DFT results

1. rock-salt HfC(001) surface, 11.5 Å thick film: SCAN theoretical band gap 0.00 eV
2. Cu2HfP2 [P-3m1], (10-11) surface, 8.6 Å film: PBEsol electron work function 5.27 eV
3. Hf3TiN4 [R-3m], S substituting for N (next to 6 Hf), 1 in 16: PBE cell length a 3.200 Å, c 31.23 Å, average distance from the dopant site to its 6 nearest neighbors 2.455 Å, change in average atomic volume 3.140 %
4. MoWSe3Te, sheet: r2SCAN cell length a 3.381 Å, unit-cell edge length b 5.839 Å, average nearest-neighbour interatomic distance 2.562 Å, separation of the outermost nuclei along the surface normal 3.526 Å, average distance between W and its 6 nearest neighbours 2.595 Å, average distance between Mo and its 6 nearest neighbours 2.572 Å
5. cubic Sr11In3Al4 [Fm-3m], In_Sr[0] center (6-fold site), supercell size: 36 atoms: PBEsol average outward displacement of the defect's nearest neighbors -0.078 Å, largest atomic shift in the host crystal 0.486 Å
6. cubic KBa [Pm-3m]: PET-MAD-S 1.6 (machine-learned potential) volume per atom 67.7 A^3/atom
7. MgZnSe2, (11-20)-oriented film, thickness ≈ 8 Å: HSE06@PBE theoretical band gap 3.38 eV
8. TiFe3Co2 [Cmmm]: PBE (remark: doubtful) cell length a 4.023 Å, unit-cell edge length b 12.21 Å, c 2.956 Å, density ρ 7.622 g/cc, average nearest-neighbour interatomic distance 2.474 Å, smallest interatomic separation 2.463 Å
9. hexagonal HfWN2(11-20) surface [P-6m2], 8.9 Å thick film: PBEsol density of states within about 0.2 eV of the Fermi energy 0.518 states/eV per atom
10. C49 TiSi2: PW91 density of states within about 0.4 eV of the Fermi energy 0.282 states/eV per atom
11. rhombohedral CrBr3, 2D sheet, 3-layer slab: LDA ionization energy 6.35 eV
12. cubic SnSi3Ge4 [P-43m], Al_Sn center, 1-in-4 replacement: r2SCAN (remark: doubtful) substitution energy -0.10 eV
13. trigonal Au3Bi3In2Sn [P3m1]: PBE heat of formation -0.12 eV per atom
14. BaCdSbF [P4/nmm], (100) surface, 7.0 Å film: r²SCAN+D3(BJ) EA 2.71 eV
15. hcp Mg(10-10) surface, 16.5 Å thick film: PBEsol E_surf 0.71 J/m^2; vs experiment: Mg (P63/mmc): mean surface energy 0.79 J/m²
16. Ga2SeS, neutral Se-on-Ga antisite (next to 1 Ga, 1 S and 2 Se) in a sheet, 36-atom cell, from the pure elements: MACE-MPA-0 (machine-learned potential) defect formation energy 2.84 eV
17. tetragonal CuTi2S4 [I41/amd]: GFN1-xTB (tight binding) density of states within about 0.4 eV of the Fermi energy 1.012 states/eV per atom
18. hexagonal NbMnGe(10-10) surface [P-62m], 11.0 Å thick film: PBE net magnetic moment μ 0.54 Bohr magnetons per atom
19. orthorhombic TaRuO4 [Pmmm]: PBEsol density of states within about 0.4 eV of the Fermi energy 0.587 states/eV per atom
20. 4H-CdI2, 2D sheet, 3-layer slab: PBE+D3(BJ) average nearest-neighbour interatomic distance 3.002 Å, separation of the outermost nuclei along the surface normal 17.20 Å, average interlayer distance d 6.862 Å
21. tetragonal CdTeMoO6 [P-421m], 2D sheet, 1L: PET-OMat-S+D3(BJ) (machine-learned potential) cleavage energy 0.54 J/m^2
22. MgZn3O4 [Amm2], (010) surface, 11.7 Å film: PBEsol (remark: doubtful: the cell's symmetry or starting geometry may have kept it from a lower structure) ionization energy 5.96 eV
23. gamma-GaSe, 2D sheet, 3-layer slab: HSE06@PBE theoretical direct band gap 2.143 eV; vs experiment: GaSe (R3m): band gap 2.3 eV (film, doped, 3 layers, 77 K, Scanning tunnelling spectroscopy)
24. ZrO2, (001) film, about 8 Å thick, with Hf for the outermost Zr: PBEsol EA 2.18 eV
25. TaC [P63mc]: PBEsol (remark: doubtful: it includes the strain energy of another functional's geometry) heat of formation -0.08 eV per atom; vs experiment: TaC (Fm-3m): formation enthalpy -144.1 kJ/mol (compiled thermochemical value)
26. α-BeI2 [Ibam], B_Be center, 25% B-doped: PBEsol+D3(BJ) (remark: doubtful) total magnetic moment per cell 0.250 μ_B, maximum site-projected spin moment 0.030 μ_B
27. Cd2ZnSSe2 [I-4m2], (100) surface, 6.3 Å film: HSE06@PBE theoretical direct band gap 2.446 eV
28. Mo2C [Pbcn], (001) surface, 10.4 Å film: PBEsol density of states within about 0.2 eV of the Fermi energy 0.719 states/eV per atom
29. monoclinic TaTi2Ge2Si4 [P2]: PBE density of states within about 0.4 eV of the Fermi energy 0.335 states/eV per atom, energy of mixing ΔE_mix (reference states: Ta3Ge2Si4 and Ti3Ge2Si4, both in space group C222) -20.51 meV per atom
30. Bi2InSbTe6, 2D sheet: WC (remark: doubtful) ionization energy 4.97 eV
31. orthorhombic Ga2AlSb3(010) surface [Imm2], 19.5 Å thick film: HSE06@PBE ionization energy 4.86 eV
32. tetragonal Zr2TiN3 [I4/mmm], V_Zr[0] center, pure-element reservoirs, 30-atom supercell: PBEsol (remark: doubtful: it includes the strain energy of another functional's geometry) defect formation energy 3.59 eV